## alpha-PbAlO₄B
BLYP, Reuss's bound, as under hydrostatic pressure results
bulk modulus: 57 GPa

## delafossite cuprous chromite
PBE0 results
formation energy: -1.73 eV/atom
observed: formation enthalpy -1.738 eV/atom (delafossite 3R, powder, 298 K, third-law analysis of literature emf data with measured heat capacity)

## X2-yttrium orthosilicate
BLYP results
lattice constant a: 14.589 Å
lattice constant b: 6.884 Å
lattice constant c: 10.660 Å
cell angle β: 121.89 degrees
observed: a = 14.406, b = 6.728, c = 10.421 Å (diffraction, on the paper's own axes)

## Yb (space group Fm-3m)
DFT (PBEsol) results
volume: 32.6 Å³/atom
observed: Yb (P63/mmc): volume 41.63 Å³/atom (diffraction)